Simulation summary

DD-RSH-CAM run on RbCs3N6Cl2 in P4 finished: calculated Eg^dir = 7.257 eV
r2SCAN meta-GGA run on Al3Ir2Mg in P4/mmm finished: bulk resistivity × MFP, c direction = 11.28 10⁻¹⁶ Ω m²
MS-B86bl run on InPtTi6 in Pm-3 finished: N(E) within ~0.2 eV of EF = 1.113 states/eV per atom
HSE06 hybrid DFT run on L12 CrPt3 in Pm-3m, +2.25% biaxial strain in the (110) plane finished: average volume per atom = 15 Å³/atom; vs measured: unstrained CrPt3 (Pm-3m): volume 14.52 Å³/atom (diffraction)
HSE06 hybrid DFT run on Al3Rh2Ti in P4/mmm, +0.75% biaxial strain in the (001) plane finished: N(E) within ~0.2 eV of EF = 0.288 states/eV per atom, strain energy per atom = 1.396 meV atom⁻¹, average in-plane stress (σxx + σyy)/2 (tensile > 0) = 2.147 GPa
DFT (PBEsol) run on Bi4MgO8 in P-1 finished: bulk modulus B = 87 GPa
HSE06 hybrid DFT run on CuSrAsF in P4/nmm finished: calculated bandgap energy = 0.0 eV
DFT (PBEsol) run on HgMg4STe4 in R3m (remark: doubtful) finished: mean high-frequency relative permittivity = 6.922, mean long-wavelength refractive index = 2.631
GW (G₀W₀@r2SCAN) run on LiCsI2 in P4/nmm, -1.5% uniaxial strain along [001] finished: calculated bandgap energy = 5.8 eV
HSE06 hybrid DFT run on MoV in Imma (remark: without LO-TO splitting) finished: highest-frequency Γ mode without LO–TO splitting = 293 cm^-1
HSE06+D3(BJ) run on MoWS4 in P-6m2 finished: calculated Eg^dir = 2.076 eV; vs measured: Mo0.5W0.5S2 (alloy, P63/mmc): smallest direct gap 1.86 eV (300 K, A exciton transition energy, exciton binding not added)
r2SCAN+D3(BJ) run on In2SbBi in P-4m2 finished: average volume per atom = 36 Å³/atom
r2SCAN+D3(BJ) run on Nb3WS8 in R-3m finished: E_form = -1.1 eV per atom
DFT (PBEsol) run on Zn2Cd2Se3Te in C2 finished: average volume per atom = 26 Å³/atom
DFT (PBEsol) run on Ga2NbMg in P4/mmm finished: elastic constant C13 = 88.30 GPa, elastic constant C33 = 180.7 GPa, elastic constant C44 = 75.88 GPa, ν_VRH = 0.279, longitudinal wave velocity of the polycrystalline aggregate = 5.335 km s⁻¹, speed of sound (shear waves, polycrystal) = 2.954 km s⁻¹
HSE06 hybrid DFT run on Al3CoRu2 in Cmmm (remark: without LO-TO splitting) finished: highest-frequency Γ mode without LO–TO splitting = 400 cm^-1